First-principles data

We ran r²SCAN+rVV10 on RbKSiSe2S (No. 12) and found that its volume is 30 Å³ per atom.
When C16H12N8S2 (No. 2) is calculated with r²SCAN+rVV10, the volume is 10 Å³ per atom. When it is measured, the volume is 10.72 Å³/atom (153 K, diffraction).